{"formula": "vanadium niobium sulfide (VNbS4)", "sg": "#187", "case": "-2.4% isotropic strain within the (0001) plane", "xc": "rVV10", "unit-cell parameter a [Å]": 3.223, "lattice constant c [Å]": 12.27, "density [g/cm3]": 4.093, "average distance from each atom to its closest neighbor [Å]": 2.428, "minimum first-shell coordination distance d_min of Nb [Å]": 2.472, "longest Nb bond length in the first coordination shell [Å]": 2.472}
{"formula": "platinum palladium selenide (PtPdSe4)", "sg": "#14", "case": "-2% isotropic strain within the (010) plane", "xc": "DFT-PBEsol", "unit-cell parameter a [Å]": 5.617, "lattice constant b [Å]": 5.895, "lattice constant c [Å]": 7.652, "density [g/cm3]": 8.093, "average distance from each atom to its closest neighbor [Å]": 2.418, "minimum first-shell coordination distance d_min of Pd [Å]": 2.434}
{"formula": "MgHgS2", "sg": "R3m", "case": "-3.6% biaxial strain in the (0001) plane", "xc": "DFT-PBEsol", "unit-cell parameter a [Å]": 3.949, "lattice constant c [Å]": 20.46, "density [g/cm3]": 5.210, "average distance from each atom to its closest neighbor [Å]": 2.445, "minimum first-shell coordination distance d_min of S [Å]": 2.423, "longest S bond length in the first coordination shell [Å]": 2.517}
{"formula": "hafnium zirconium tin sulfide (Hf2ZrSnS8)", "sg": "#10", "xc": "PBE+D3(BJ)", "unit-cell parameter a [Å]": 6.303, "lattice constant b [Å]": 3.620, "lattice constant c [Å]": 11.54, "density [g/cm3]": 5.195, "average distance from each atom to its closest neighbor [Å]": 2.547, "conventional unit cell angle β [degrees]": 90.76}
{"formula": "TiSiC2", "sg": "#160", "case": "+0.75% isotropic strain within the (0001) plane", "xc": "DFT-PBEsol", "unit-cell parameter a [Å]": 3.193, "lattice constant c [Å]": 15.93, "density [g/cm3]": 3.541, "average distance from each atom to its closest neighbor [Å]": 1.932, "minimum first-shell coordination distance d_min of Si [Å]": 1.901, "longest Si bond length in the first coordination shell [Å]": 1.931}
{"formula": "Cd3Hg2S2Te3", "sg": "Cm", "case": "-1.5% biaxial strain in the (001) plane", "xc": "DFT (LDA)", "unit-cell parameter a [Å]": 22.36, "lattice constant b [Å]": 4.291, "lattice constant c [Å]": 6.248, "density [g/cm3]": 6.819, "average distance from each atom to its closest neighbor [Å]": 2.605, "minimum first-shell coordination distance d_min of Hg [Å]": 2.535}
{"formula": "ordered Sn0.25Ge0.25Si0.5O2", "sg": "#35", "xc": "DFT-PBE", "unit-cell parameter a [Å]": 6.220, "lattice constant b [Å]": 6.353, "lattice constant c [Å]": 5.807, "density [g/cm3]": 5.435, "average distance from each atom to its closest neighbor [Å]": 1.834}
{"formula": "L12 ScGa3", "xc": "DFT-r2SCAN", "unit-cell parameter a [Å]": 4.083, "density [g/cm3]": 6.199, "average distance from each atom to its closest neighbor [Å]": 2.887, "experiment": "a = 4.095 Å (diffraction)"}
{"formula": "CdZn3", "sg": "Pmm2", "xc": "DFT-PBE", "unit-cell parameter a [Å]": 2.994, "lattice constant b [Å]": 4.344, "lattice constant c [Å]": 5.327, "density [g/cm3]": 7.395, "average distance from each atom to its closest neighbor [Å]": 2.757}
{"formula": "InGaN2", "sg": "P3m1", "case": "at 6 GPa", "xc": "DFT-PBE", "unit-cell parameter a [Å]": 3.346, "lattice constant c [Å]": 5.492, "density [g/cm3]": 6.630, "average distance from each atom to its closest neighbor [Å]": 1.991, "mean radius of the first coordination shell around the gallium site [Å]": 1.924}
{"formula": "MgPbS2", "sg": "Pmmn", "case": "+2% uniaxial strain along [100]", "xc": "DFT-PBEsol", "unit-cell parameter a [Å]": 3.917, "lattice constant b [Å]": 5.679, "lattice constant c [Å]": 7.887, "density [g/cm3]": 5.596, "average distance from each atom to its closest neighbor [Å]": 2.671, "minimum first-shell coordination distance d_min of S [Å]": 2.608}
{"formula": "ordered In0.75Al0.25Sb", "sg": "#25", "case": "+0.75% isotropic strain within the (100) plane", "xc": "DFT-PBEsol", "unit-cell parameter a [Å]": 4.512, "lattice constant b [Å]": 9.137, "lattice constant c [Å]": 6.434, "density [g/cm3]": 5.375, "average distance from each atom to its closest neighbor [Å]": 2.746, "minimum first-shell coordination distance d_min of In [Å]": 2.804}
{"formula": "ordered Si0.5Sn0.5", "sg": "#156", "xc": "DFT-PBE", "unit-cell parameter a [Å]": 4.286, "lattice constant c [Å]": 14.01, "density [g/cm3]": 4.376, "average distance from each atom to its closest neighbor [Å]": 2.557, "minimum first-shell coordination distance d_min of Sn [Å]": 2.623, "longest Sn bond length in the first coordination shell [Å]": 2.880}
{"formula": "V2FeAu", "sg": "P4/mmm", "xc": "DFT-PBEsol", "unit-cell parameter a [Å]": 3.129, "density [g/cm3]": 11.01, "minimum first-shell coordination distance d_min of Fe [Å]": 2.488}
{"formula": "indium gallium phosphide (InGa2P3)", "sg": "#9", "xc": "DFT (LDA)", "unit-cell parameter a [Å]": 6.772, "lattice constant b [Å]": 11.75, "lattice constant c [Å]": 6.761, "density [g/cm3]": 4.540, "average distance from each atom to its closest neighbor [Å]": 2.361, "conventional unit cell angle β [degrees]": 109.3}
{"formula": "tantalum(V) oxide", "sg": "#139", "xc": "DFT-PBEsol", "unit-cell parameter a [Å]": 5.251, "lattice constant c [Å]": 9.587, "density [g/cm3]": 5.551, "average distance from each atom to its closest neighbor [Å]": 1.909, "experiment": "Ta2O5 (β (orthorhombic)): density = 8.18 g/cm³ (296 K)"}
{"formula": "ordered Y3In0.5Ga0.5N4", "sg": "#12", "case": "uniaxial [010] strain of +0.8%", "xc": "DFT (LDA)", "unit-cell parameter a [Å]": 21.46, "lattice constant b [Å]": 3.399, "lattice constant c [Å]": 5.819, "density [g/cm3]": 6.519, "average distance from each atom to its closest neighbor [Å]": 2.328, "minimum first-shell coordination distance d_min of In [Å]": 2.299}
{"formula": "lithium iodide", "sg": "#225", "case": "pressurized to 2 GPa", "xc": "DFT-r2SCAN", "unit-cell parameter a [Å]": 5.847, "density [g/cm3]": 4.448, "average distance from each atom to its closest neighbor [Å]": 2.923, "minimum first-shell coordination distance d_min of I [Å]": 2.923, "longest I bond length in the first coordination shell [Å]": 2.923, "volume change [%]": -7.235, "experiment": "LiI (Fm-3m) at ambient pressure: a = 6 Å (diffraction), density = 4.08 g/cm³ (298 K, Eu-activated)"}
{"formula": "SnGe2Te3", "sg": "#139", "xc": "DFT-PBEsol", "unit-cell parameter a [Å]": 4.274, "lattice constant c [Å]": 18.08, "density [g/cm3]": 6.505, "average distance from each atom to its closest neighbor [Å]": 2.940, "minimum first-shell coordination distance d_min of Te [Å]": 2.899, "longest Te bond length in the first coordination shell [Å]": 3.103}
{"formula": "chalcopyrite copper aluminium diselenide", "xc": "DFT-PBE", "unit-cell parameter a [Å]": 5.652, "lattice constant c [Å]": 11.16, "density [g/cm3]": 4.631, "average distance from each atom to its closest neighbor [Å]": 2.434, "experiment": "a = 5.617, c = 10.92 Å (chalcopyrite, 298 K), density = 4.7 g/cm³ (chalcopyrite)"}
{"formula": "W2SSe3", "sg": "P3m1", "case": "+0.5% uniaxial strain along [1-100]", "xc": "PBE+D3(BJ)", "unit-cell parameter a [Å]": 3.255, "lattice constant c [Å]": 12.60, "density [g/cm3]": 9.169, "average distance from each atom to its closest neighbor [Å]": 2.493, "minimum first-shell coordination distance d_min of W [Å]": 2.419, "longest W bond length in the first coordination shell [Å]": 2.539}
{"formula": "PtPdAu2", "sg": "P2/m", "case": "+1% uniaxial strain along [001]", "xc": "DFT-PBE", "unit-cell parameter a [Å]": 4.957, "lattice constant b [Å]": 2.855, "lattice constant c [Å]": 5.013, "density [g/cm3]": 17.33, "average distance from each atom to its closest neighbor [Å]": 2.855, "minimum first-shell coordination distance d_min of Pt [Å]": 2.855}
{"formula": "ordered W0.5Mo0.5O3", "sg": "#85", "case": "+1% isotropic strain within the (001) plane", "xc": "DFT-PBE", "unit-cell parameter a [Å]": 5.331, "lattice constant c [Å]": 8.126, "density [g/cm3]": 5.404, "average distance from each atom to its closest neighbor [Å]": 1.823, "minimum first-shell coordination distance d_min of W [Å]": 1.750, "longest W bond length in the first coordination shell [Å]": 1.918}
{"formula": "copper thallium selenide (Cu2TlSe2)", "sg": "#139", "xc": "DFT-r2SCAN", "unit-cell parameter a [Å]": 3.857, "lattice constant c [Å]": 14.31, "density [g/cm3]": 7.636, "average distance from each atom to its closest neighbor [Å]": 2.644, "minimum first-shell coordination distance d_min of Se [Å]": 2.450, "longest Se bond length in the first coordination shell [Å]": 2.450, "experiment": "a = 3.857, c = 14.041 Å (300 K, powder X-ray diffraction)"}
{"formula": "ordered InP0.25As0.75", "sg": "#121", "xc": "DFT-r2SCAN", "unit-cell parameter a [Å]": 6.058, "lattice constant c [Å]": 12.11, "density [g/cm3]": 5.343, "average distance from each atom to its closest neighbor [Å]": 2.597}
{"formula": "copper iron vanadium oxide (CuFeV4O12)", "sg": "#2", "xc": "DFT (LDA)", "unit-cell parameter a [Å]": 5.027, "lattice constant b [Å]": 6.644, "lattice constant c [Å]": 7.011, "density [g/cm3]": 3.989, "average distance from each atom to its closest neighbor [Å]": 1.720, "minimum first-shell coordination distance d_min of O [Å]": 1.639}
{"formula": "Ge2BiSbTe5", "sg": "Cm", "case": "-0.75% biaxial strain in the (001) plane", "xc": "DFT-r2SCAN", "unit-cell parameter a [Å]": 13.57, "lattice constant b [Å]": 6.083, "lattice constant c [Å]": 9.613, "density [g/cm3]": 6.342, "average distance from each atom to its closest neighbor [Å]": 2.814, "minimum first-shell coordination distance d_min of Ge [Å]": 2.737}
{"formula": "TaW6Mo intermetallic", "sg": "#10", "case": "-2% isotropic strain within the (001) plane", "xc": "DFT-PBEsol", "unit-cell parameter a [Å]": 2.687, "lattice constant b [Å]": 4.387, "lattice constant c [Å]": 10.58, "density [g/cm3]": 18.44, "average distance from each atom to its closest neighbor [Å]": 2.687, "minimum first-shell coordination distance d_min of Ta [Å]": 2.687}
{"formula": "Pt3Pd3GeSi2", "sg": "#189", "case": "+3.6% isotropic strain within the (0001) plane", "xc": "DFT-r2SCAN", "unit-cell parameter a [Å]": 6.680, "lattice constant c [Å]": 3.493, "density [g/cm3]": 12.71, "average distance from each atom to its closest neighbor [Å]": 2.480, "minimum first-shell coordination distance d_min of Pd [Å]": 2.580, "longest Pd bond length in the first coordination shell [Å]": 2.903}
{"formula": "Mn2NCl", "sg": "#115", "xc": "DFT-PBEsol", "unit-cell parameter a [Å]": 3.165, "lattice constant c [Å]": 5.670, "density [g/cm3]": 4.657, "average distance from each atom to its closest neighbor [Å]": 1.985}
{"formula": "tungsten disulphide", "sg": "#194", "case": "-2% isotropic strain within the (0001) plane", "xc": "PBE+D3(BJ)", "unit-cell parameter a [Å]": 3.091, "lattice constant c [Å]": 12.21, "density [g/cm3]": 8.152, "average distance from each atom to its closest neighbor [Å]": 2.395, "minimum first-shell coordination distance d_min of W [Å]": 2.395, "longest W bond length in the first coordination shell [Å]": 2.395, "experiment": "unstrained WS2 (C7, P63/mmc): density = 7.5 g/cm³; unstrained WS2 (hexagonal, P63/mmc): a = 3.155, c = 12.35 Å"}
{"formula": "lithium silver chromium fluoride (Li3Ag2CrF8)", "sg": "#166", "xc": "PBE+U", "unit-cell parameter a [Å]": 6.255, "lattice constant c [Å]": 16.53}